Simulation summary

InTa2Se4 [#166]
functional: r2SCAN
enthalpy of formation: -0.82 eV/atom

Ba3Bi4 [#43]
functional: r2SCAN+rVV10
shear modulus of elasticity: 12 GPa
Young's modulus (Y): 32 GPa

(310)-oriented Ga4SiSe4 surface [#82]
functional: r2SCAN
γ_surf: 0.63 J/m2

Ac3Ag3As4 [I-43d]
functional: r2SCAN
enthalpy of formation: -0.90 eV/atom

Mn2ZnAl6Sb6Te3 [#157]
functional: r2SCAN+rVV10
net magnetization: 0.00 μ_B/atom

TcBe3 [#221]
functional: r2SCAN
mean atomic volume: 9.6 A^3/atom

GaSiS [#166], temperature: 300
functional: HSE06+D3
HSE06 BTE lattice thermal conductivity κL in the best-conducting direction at 300 K: 36.49 W/m·K
isotopically pure mean κL at 300 K (HSE06, BTE): 27.90 W/m·K
HSE06-BTE ratio of four-phonon to total scattering for heat-conducting modes at T = 300 K: 13.0 %
phonon MFP at 50% of cumulative κL at 300 K from the HSE06 Boltzmann transport equation: 89.3 nm
lattice contribution to the a-axis thermal conductivity at 300 K (HSE06 + BTE): 36.49 W/m·K
κ_lat along the b axis at 300 K from the phonon Boltzmann equation in HSE06: 36.49 W/m·K

(100)-oriented SrSmFeO4 surface [#39]
functional: r2SCAN+U
γ_surf: 1.11 J/m2

Cu3Zn5Al3 [#160]
functional: r2SCAN
enthalpy of formation: -0.07 eV/atom

smirnite (Bi2O2(TeO3))
functional: Meep, on r2SCAN+rVV10 with the gap of HSE06
wire-grid polarisation extinction ratio for 248 nm light: 17.3 dB
wire grid polarizer transmission (248 nm): 52 %

TiV2O7 [#14], temperature: 300
functional: HSE06
HSE06 BTE lattice thermal conductivity κL in the best-conducting direction at 300 K: 2.49 W/m·K
isotopically pure mean κL at 300 K (HSE06, BTE): 1.86 W/m·K
HSE06-BTE ratio of four-phonon to total scattering for heat-conducting modes at T = 300 K: 25.8 %
phonon MFP at 50% of cumulative κL at 300 K from the HSE06 Boltzmann transport equation: 7.1 nm
lattice contribution to the a-axis thermal conductivity at 300 K (HSE06 + BTE): 1.82 W/m·K
κ_lat along the b axis at 300 K from the phonon Boltzmann equation in HSE06: 1.66 W/m·K

Sr6Mg23Bi [Fm-3m]
functional: r2SCAN, quasi-harmonic to first order
mean linear thermal expansion coefficient at 300 K from r2SCAN: 20.2 ppm/°C
average Grüneisen parameter at 300 K (r2SCAN): 1.27
r2SCAN thermal pressure coefficient at 300 K: 1.79 MPa/K

MgGe2Te2 [#164]
functional: r2SCAN+rVV10
enthalpy of formation: -0.37 eV/atom

(114)-oriented LiY2Au6 surface [#139]
functional: r2SCAN
vacuum work function: 3.88 eV

(031)-oriented AlSi3C3N surface [#25]
functional: r2SCAN
remark: may be polar
γ_surf: 3.35 J/m2

Zn2SiO4 (zinc silicate) [#62]
functional: r2SCAN
ε(0): 10.8
measured: Zn2SiO4 (R-3): static permittivity = 6.6 (polycrystal, millimetre-wave dielectric measurement)